Crystal; Space group; System; Theory; Remark; Electrical resistivity at 300 K [μΩ·cm]; experiment
C54 titanium disilicide; -; +1.5% strain along the [010] axis, no transverse cell relaxation; GGA-PBEsol; -; 11.7; unstrained TiSi2 (Fddd): resistivity 15 μΩ cm (bulk)
HfMoSi4; P4/mmm; -; r²SCAN; -; 18.6; -
rock salt scandium antimonide; -; under biaxial strain of -1% in the (110) plane; GGA-PBEsol; -; 14.7; -
BaZn; Pm-3m; in the BaCd lattice; GGA-PBEsol; -; 31.3; -
Ni2P2Y; I4/mmm; -; GGA-PBEsol; -; 16.0; -
anti-CdI2-type silver subfluoride; -; uniaxial strain ε = +2% along [1-100]; GGA-PBEsol; -; 14.9; unstrained Ag2F (P-3m1): resistivity 90.9 μΩ cm (in the basal plane, 295 K, conductivity, along metallic layers)
yttrium arsenide; Fm-3m; in the ScAs lattice; GGA-PBEsol; -; 11.5; -
D022 niobium trialuminide; -; -; GGA-PBEsol; doubtful; 21.2; -
NbWMo2; Fm-3m; -; r²SCAN; -; 5.1; -
fcc Ca; Fm-3m; -4.5% biaxial strain in the (001) plane; r²SCAN; -; 7.6; unstrained Ca (fcc, Fm-3m): resistivity 3.43 μΩ cm
B2 RuGa; Pm-3m; +2% biaxial strain in the (110) plane; GGA-PBEsol; -; 14.4; -
beta-LiAl; Fd-3m; -1% biaxial strain in the (001) plane; GGA-PBEsol; doubtful; 32.7; unstrained LiAl (Fd-3m): resistivity 27 μΩ cm (295 K)